First-principles data

Crystal; Space group; Method; Net magnetic moment [μB per atom]; experiment
NpSc2Na2Se6; C2/m; r2SCAN+rVV10; 0.0; -
RhNi4Y; F-43m; r²SCAN; 0.5; -
AlMn2CrB4; Pmmm; r²SCAN; 0.0; -
KLiUBr6; P-31c; r2SCAN+U; 0.2; -
MoLiO2; C2/m; r2SCAN+U; 0.0; -
V12NiGe3; Pmmm; r²SCAN; 0.0; -
Al4InTe7; Pmn2_1; r2SCAN+rVV10; 0.0; -
Ga5PtCo4; P4/mmm; r²SCAN; 0.0; -
HfCo3Si2; C2/m; r²SCAN; 0.0; -
HfCr2Li3S6; C2/m; r²SCAN; 0.0; -
Ti3FeAl3Si2; P-62m; r²SCAN; 0.0; -
V2S3; P-1; r²SCAN; 0.0; -
Ga4Co5Mg; P4/mmm; r²SCAN; 0.0; -
TiCu; P4mm; r²SCAN; 0.0; -
TiPdAs; Pnma; r²SCAN; 0.3; -
BaCr10S16; P-1; r²SCAN; 0.0; -
CoFe3V2P6O24; P1; r2SCAN+U; 0.0; -
PdRh6Cr; P4/mmm; r²SCAN; 0.1; -
Fe2Mn4Sb3; P-4m2; r²SCAN; 0.0; -
double perovskite WNiBa2O6; -; r2SCAN+U; 0.0; -
Pd4Ni3V2; C2/m; r²SCAN; 0.0; -
FeSrPoO6; C2; r2SCAN+U; 0.4; -
TcLiNaF6; P-31c; r²SCAN; 0.3; -
CoNiMg30O32; P4/mmm; r2SCAN+U; 0.0; -
TiY2Ge2; P4/mbm; r²SCAN; 0.0; -
V4MoCr3; Pmmm; r²SCAN; 0.2; -
MoY2O5; Pnma; r2SCAN+U; 0.2; -
RuFeLaSrO6; Pc; r2SCAN+U; 0.0; -
Cr2Sr3O8; P-1; r2SCAN+U; 0.2; Cr2Sr3O8 (monoclinic, orbitally ordered, C2/c): saturation moment per atom = 0.1515 μB (single crystal, in a saturating field, 1.5 K, pulsed high-field magnetisation)
ULaRb2Te4; P2/m; r2SCAN+rVV10; 0.4; -
LiEu2RuO6; P21/c; r²SCAN; 0.0; -
RhCoHfMg; F-43m; r²SCAN; 0.0; -